DFT results

omega-zirconium was studied in PET-MAD-S 1.6 (machine-learned potential), where its volume equals 23.2 Å³/atom. Experimentally, Zr (Im-3m) has a volume of 23.72 Å³/atom (diffraction).
Li2 Nb1 O6 Ta1 (R3̄, No. 148) (R3̄ site ordering, fraction of unlike pairs = 100%) was studied in revPBE, where its calculated band gap equals 4.10 eV.